Computed values

orthorhombic IrSi₄Ti in Amm2 by DFT-PBEsol -> near-Fermi-level density of states (DOS, window half-width ≈ 0.2 eV) 0.500 states/eV per atom
rhombohedral Ag₂Cu₃NiSn₂ in R3m, external pressure of 4.5 GPa by DFT-r2SCAN -> near-Fermi-level density of states (DOS, window half-width ≈ 0.2 eV) 0.300 states/eV per atom
rhombohedral Co₃Ni₂Pd₂ in R3m by PW91 -> near-Fermi-level density of states (DOS, window half-width ≈ 0.2 eV) 1.318 states/eV per atom, spin polarisation near the Fermi level -73.84 %, maximum local spin moment 1.811 μB
MoSi2 in Fm-3m by DFT-PBEsol -> near-Fermi-level density of states (DOS, window half-width ≈ 0.2 eV) 0.758 states/eV per atom, average vF 4.455 10⁵ m/s, E − E(P6222) 864.2 meV atom⁻¹
trigonal BrSbSn in P3m1 by optB88-vdW (remark: doubtful) -> near-Fermi-level density of states (DOS, window half-width ≈ 0.2 eV) 0.368 states/eV per atom
TiMo in Cmmm by rSCAN -> near-Fermi-level density of states (DOS, window half-width ≈ 0.2 eV) 1.107 states/eV per atom, average vF 4.663 10⁵ m/s
CuBiTe2 in R-3m by WC -> near-Fermi-level density of states (DOS, window half-width ≈ 0.2 eV) 0.324 states/eV per atom, average vF 6.573 10⁵ m/s
face-centered cubic Ti by DFT (LDA) -> near-Fermi-level density of states (DOS, window half-width ≈ 0.2 eV) 1.574 states/eV per atom, average vF 3.776 10⁵ m/s, isotropic shear modulus μ (Hill approximation) 30.10 GPa, E_VRH 83.57 GPa, elastic constant C11 141.2 GPa, elastic constant C12 116.7 GPa; vs observed: Ti (P63/mmc): shear modulus 43.8 GPa (293 K), Young's modulus 116 GPa (ultrasonic pulse-echo)
orthorhombic Al₂In₂Sr in Imm2 by LAK -> near-Fermi-level density of states (DOS, window half-width ≈ 0.2 eV) 0.214 states/eV per atom
orthorhombic ordered YMg₁.₅Cd₂.₅ in Amm2 by DFT (LDA) -> near-Fermi-level density of states (DOS, window half-width ≈ 0.2 eV) 0.554 states/eV per atom
tetragonal CaCoNiP₂ in I4̄m2 by optB86b-vdW -> near-Fermi-level density of states (DOS, window half-width ≈ 0.2 eV) 0.720 states/eV per atom, spin polarisation near the Fermi level -27.72 %, maximum local spin moment 0.492 μB
hexagonal NiSc₆Te₂ in P6̄2m, -2.4% uniaxial deformation along [112̄0], cell otherwise fixed by DFT (LDA) -> near-Fermi-level density of states (DOS, window half-width ≈ 0.2 eV) 1.173 states/eV per atom, total energy per atom referenced to zero strain 3.792 meV atom⁻¹, uniaxial stress (tension positive) -3.336 GPa
tetragonal SSbTh in P4/nmm by r2SCAN+SOC (remark: doubtful) -> near-Fermi-level density of states (DOS, window half-width ≈ 0.2 eV) 0.399 states/eV per atom
trigonal HfSe₆Zr₂ in P3̄m1 by DFT-PBEsol (remark: doubtful) -> near-Fermi-level density of states (DOS, window half-width ≈ 0.2 eV) 0.284 states/eV per atom
monoclinic AgCu₂Ir in P2/m, fixed NiAgCu₂ cell by DFT-PBE -> near-Fermi-level density of states (DOS, window half-width ≈ 0.2 eV) 0.647 states/eV per atom, average vF 4.542 10⁵ m/s
monoclinic ordered PtNiGe₀.₅Si₁.₅ in Pm, under biaxial strain of -2.4% in the (010) plane, other dimensions fixed by DFT-PBEsol -> near-Fermi-level density of states (DOS, window half-width ≈ 0.2 eV) 0.250 states/eV per atom, total energy per atom referenced to zero strain 20.56 meV atom⁻¹, ⟨σ∥⟩ (tension positive) -10.53 GPa
Hf2PtZn in P4mm, on the lattice of Ti2PtZn by LAK -> near-Fermi-level density of states (DOS, window half-width ≈ 0.2 eV) 0.481 states/eV per atom, average vF 4.558 10⁵ m/s
monoclinic CoGe₂Ni₂PtSi₂ in Pm, under biaxial strain of -1% in the (010) plane by DFT-PBE -> near-Fermi-level density of states (DOS, window half-width ≈ 0.2 eV) 0.319 states/eV per atom, total energy per atom referenced to zero strain 1.040 meV atom⁻¹, ⟨σ∥⟩ (tension positive) -1.493 GPa
rhombohedral CNVW in R3m by PW91 -> near-Fermi-level density of states (DOS, window half-width ≈ 0.2 eV) 0.464 states/eV per atom, average vF 4.324 10⁵ m/s
cubic NbO₂ in Fm3̄m by AM05 -> near-Fermi-level density of states (DOS, window half-width ≈ 0.2 eV) 1.141 states/eV per atom, average vF 1.952 10⁵ m/s
tetragonal O₆RuSr₂Zr in I4/m, under biaxial strain of -2% in the (001) plane by DFT (LDA) -> near-Fermi-level density of states (DOS, window half-width ≈ 0.2 eV) 0.319 states/eV per atom, spin polarisation near the Fermi level -62.48 %, maximum local spin moment 1.376 μB
Nb2CAs MAX phase in P63/mmc, +1.2% biaxial strain in the (0001) plane by WC -> near-Fermi-level density of states (DOS, window half-width ≈ 0.2 eV) 0.332 states/eV per atom
monoclinic Al₅Cu₃ in Pm, under biaxial strain of -2.4% in the (001) plane by DFT (LDA) -> near-Fermi-level density of states (DOS, window half-width ≈ 0.2 eV) 0.284 states/eV per atom
CsCl-type AgLi in Pm3̄m by DFT-PBE -> near-Fermi-level density of states (DOS, window half-width ≈ 0.2 eV) 0.295 states/eV per atom, average vF 10.09 10⁵ m/s, isotropic shear modulus μ (Hill approximation) 13.24 GPa, E_VRH 35.96 GPa, elastic constant C11 46.74 GPa, elastic constant C12 40.10 GPa